When CsAg₂PS₄ [C2, No. 5] is calculated with PBEsol, the volume is 26.4 Å³ per atom. When MgZnNF [Imma] is calculated with HSE06, the volume is 11.0 Å³ per atom. When Rb₃SeS₂ [P6̄2m, No. 189] is calculated with r2SCAN+rVV10, the volume is 35.3 Å³ per atom. We ran r2SCAN+rVV10 on Rb₃Ta₂AsS₁₁ [Cc, No. 9] and found that its volume is 25.8 Å³ per atom. When it is measured, the volume is 25.67 Å³/atom (100 K, diffraction). When WO₃ [Amm2, No. 38] is calculated with r2SCAN, the volume is 14.0 Å³ per atom. As measured, WO3 (P21/c) has a volume of 13.22 Å³/atom (diffraction). We ran r2SCAN+rVV10 on Hg3SbF6 [P-3m1] and found that its volume is 17.7 Å³ per atom. When CsH₂PO₄ [P2₁, No. 4] is calculated with r2SCAN, the volume is 14.7 Å³ per atom. As measured, it has a volume of 14.64 Å³/atom (diffraction). When RbAcZr₂O₆ [Pmn2₁, No. 31] is calculated with r2SCAN, the volume is 14.5 Å³ per atom. When HfNiBi [F4̄3m, No. 216] is calculated with LDA, the volume is 19.1 Å³ per atom. We ran r2SCAN on Mg3Ni20P6 [Fm-3m] and found that its volume is 11.5 Å³ per atom. We ran r2SCAN on RaPt₂O₄ [I4₁/a, No. 88] and found that its volume is 15.6 Å³ per atom. We ran r2SCAN+rVV10 on irarsite (IrAsS) [P213] and found that its volume is 16.2 Å³ per atom. When γ-TeO₂ is calculated with HSE06, the volume is 16.5 Å³ per atom. In experiments on it, the volume is 15.23 Å³/atom (diffraction). We ran r2SCAN on ScTiAl₆ [Fm3̄m, No. 225] and found that its volume is 16.2 Å³ per atom. When ScRh₂Ge₂ [I4/mmm, No. 139] is calculated with r2SCAN, the volume is 16.6 Å³ per atom. When NaAu₃S₂ [R3̄m, No. 166] is calculated with r2SCAN, the volume is 26.3 Å³ per atom. We ran r2SCAN on Ac2Th2O6Te [Cmcm] and found that its volume is 19.3 Å³ per atom. When PdSeS [P2₁3, No. 198] is calculated with r2SCAN, the volume is 18.8 Å³ per atom. When LiAu₃Al₄Ge [Imm2, No. 44] is calculated with PBEsol, the volume is 18.2 Å³ per atom. We ran r2SCAN+rVV10 on VO2(ClO2) [Cmc21] and found that its volume is 13.6 Å³ per atom. We ran r2SCAN on Ba2NiZrO6 [Fm-3m] and found that its volume is 12.9 Å³ per atom. When Li₂UF₆ [P31m, No. 157] is calculated with r2SCAN+U, the volume is 11.0 Å³ per atom. When Li₂CaSn₂ [I4/mmm, No. 139] is calculated with PBE, the volume is 24.6 Å³ per atom. We ran r2SCAN+rVV10 on Sr₂Y₄As₃ [P3̄m1, No. 164] and found that its volume is 32.4 Å³ per atom. When K₃Ga₈Sn [I4̄m2, No. 119] is calculated with r2SCAN, the volume is 25.4 Å³ per atom. When VGaAl2 [P42/mmc] is calculated with r2SCAN, the volume is 14.3 Å³ per atom. When LuSc₅Rh₄ [P4/mmm, No. 123] is calculated with r2SCAN, the volume is 18.7 Å³ per atom. When monoclinic Cu2SiS3 [Cc] is calculated with HSE06, the volume is 17.8 Å³ per atom. When CaMgBi₂ [P4/nmm, No. 129] is calculated with r2SCAN, the volume is 30.0 Å³ per atom. When K₂Li₃Sb [P3̄m1, No. 164] is calculated with r2SCAN, the volume is 37.4 Å³ per atom. We ran r2SCAN+rVV10 on Rb₂PdCl₄ [P4/mmm, No. 123] and found that its volume is 31.3 Å³ per atom. When ZnAl₂SiP₄ [Pmn2₁, No. 31] is calculated with r2SCAN+rVV10, the volume is 19.6 Å³ per atom.